Calculated properties

formula	symmetry	case	measured	theory	remark	result
(100)-oriented NiPtSi₂ surface	Pmn2₁, orthorhombic	3.5-Å-thick slab	-	GGA-PBE	-	density of states within about 0.2 eV of the Fermi level 0.709 states/eV per atom
(001)-oriented C49-titanium disilicide surface	-	7.1-Å-thick slab	-	revPBE	-	density of states within about 0.2 eV of the Fermi level 0.458 states/eV per atom
(010)-oriented NbO₄Ti surface	Cmmm, orthorhombic	6.8-Å-thick slab	-	PBE+U	-	density of states within about 0.2 eV of the Fermi level 0.637 states/eV per atom
(11-20)-oriented MoRu surface	P-6m2, hexagonal	8.2-Å-thick slab	-	GGA-PBEsol	-	density of states within about 0.2 eV of the Fermi level 0.954 states/eV per atom
(010)-oriented TiW₃ surface	Cmmm, orthorhombic	4.5-Å-thick slab	-	GGA-PBE	-	density of states within about 0.2 eV of the Fermi level 1.425 states/eV per atom
(111)-oriented B32 CdLi surface	-	15.5-Å-thick slab	-	GGA-PBE	-	density of states within about 0.2 eV of the Fermi level 0.364 states/eV per atom
rock-salt HfN	Fm-3m	(001) surface, 9.1 Å film	-	RPBE	-	density of states within about 0.2 eV of the Fermi level 0.420 states/eV per atom
(110)-oriented AgMg surface	Pm-3m, cubic	6.9-Å-thick slab	-	LDA	doubtful	density of states within about 0.2 eV of the Fermi level 0.340 states/eV per atom
NbS₄Sn	P2/m, monoclinic	2D form, 2 monolayers	-	LDA	-	density of states within about 0.2 eV of the Fermi level 0.429 states/eV per atom
Pt	Fm-3m	(110) surface, 9.7 Å film	-	GGA-PBEsol	-	density of states within about 0.2 eV of the Fermi level 1.817 states/eV per atom
(101)-oriented Co₂Ge₂Sr surface	I4/mmm, tetragonal	11.2-Å-thick slab	-	GGA-PBE	-	density of states within about 0.2 eV of the Fermi level 0.636 states/eV per atom
TiTaSi4	-	(110) film, about 8 Å thick (on the ordered crystal's own axes)	-	GGA-PBE	-	density of states within about 0.2 eV of the Fermi level 0.532 states/eV per atom
BaPtSi	-	(001) surface slab, ~10 Å thick, indexed on the ordered crystal's axes, outermost Pt replaced by Ga	-	GGA-PBEsol	-	density of states within about 0.2 eV of the Fermi level 0.434 states/eV per atom
(010)-oriented CoGeNiSi surface	Pmc2₁, orthorhombic	5.8-Å-thick slab	-	GGA-PBEsol	-	density of states within about 0.2 eV of the Fermi level 0.453 states/eV per atom
(0001)-oriented CrSi2-type tantalum digermanide surface	-	9.1-Å-thick slab	-	optB88-vdW	-	density of states within about 0.2 eV of the Fermi level 0.823 states/eV per atom
(110)-oriented half-Heusler InLiSn surface	F-43m, cubic	9.4-Å-thick slab	-	GGA-PBEsol	doubtful	density of states within about 0.2 eV of the Fermi level 0.076 states/eV per atom
CuSnO2	P4mm	-	-	PBE+D3(BJ)	-	density of states within about 0.2 eV of the Fermi level 0.452 states/eV per atom; mean Fermi velocity 3.312 10⁵ m/s
zirconium monogermanide	-	(10-10) surface slab, thickness of about 10 Å, with substitution of the outermost Ge by Si	-	rev-vdW-DF2	doubtful	density of states within about 0.2 eV of the Fermi level 0.309 states/eV per atom
(001)-oriented fcc rhodium metal surface	-	20.9-Å-thick slab	-	GGA-PBE	-	density of states within about 0.2 eV of the Fermi level 1.377 states/eV per atom
(110)-oriented InPbTe₂ surface	P4/mmm, tetragonal	9.5-Å-thick slab	-	LDA	doubtful	density of states within about 0.2 eV of the Fermi level 0.340 states/eV per atom
(100)-oriented Si₂Zr₃ surface	P4/mbm, tetragonal	7.1-Å-thick slab	-	r²SCAN	-	density of states within about 0.2 eV of the Fermi level 1.018 states/eV per atom
Mn₃Sn	P6₃/mmc, hexagonal	-	ordered moment = 3 μB (for Mn, by neutron diffraction)	PW91	-	density of states within about 0.2 eV of the Fermi level 0.836 states/eV per atom; spin polarisation near the Fermi level 0.90 %; largest spin moment on one atom 1.714 μB
(111)-oriented tellurium surface	Pm-3m, cubic	14.5-Å-thick slab	-	GGA-PBEsol	doubtful	density of states within about 0.2 eV of the Fermi level 0.522 states/eV per atom
niobium subcarbide	-	(10-10) surface slab, thickness of about 8 Å, with substitution of the outermost Nb by Ta	-	WC	-	density of states within about 0.2 eV of the Fermi level 0.933 states/eV per atom
AgAu₂Sn	P-6m2, hexagonal	-	-	optB88-vdW	-	density of states within about 0.2 eV of the Fermi level 0.493 states/eV per atom
(10-10)-oriented C14 Al₂Hf surface	-	9.0-Å-thick slab	-	r²SCAN	-	density of states within about 0.2 eV of the Fermi level 0.425 states/eV per atom
(100)-oriented Ir₃Li surface	Imm2, orthorhombic	5.3-Å-thick slab	-	GGA-PBEsol	-	density of states within about 0.2 eV of the Fermi level 0.980 states/eV per atom
TiWRh2	P4/mmm	(110) surface, 3.9 Å film	-	r²SCAN	doubtful	density of states within about 0.2 eV of the Fermi level 0.520 states/eV per atom
Si₂TiZr	P2₁/m, monoclinic	-	-	GGA-PBEsol	-	density of states within about 0.2 eV of the Fermi level 0.308 states/eV per atom
(11-20)-oriented Al₃CuPt surface	P3m1, trigonal	6.4-Å-thick slab	-	GGA-PBE	-	density of states within about 0.2 eV of the Fermi level 0.341 states/eV per atom
(100)-oriented CoFe surface	Cmmm, orthorhombic	9.9-Å-thick slab	-	r²SCAN	-	density of states within about 0.2 eV of the Fermi level 0.540 states/eV per atom; spin polarisation near the Fermi level -47.27 %; largest spin moment on one atom 3.179 μB
(100)-oriented MnP-type nickel monosilicide surface	-	10.4-Å-thick slab	-	LDA (VWN)	-	density of states within about 0.2 eV of the Fermi level 0.401 states/eV per atom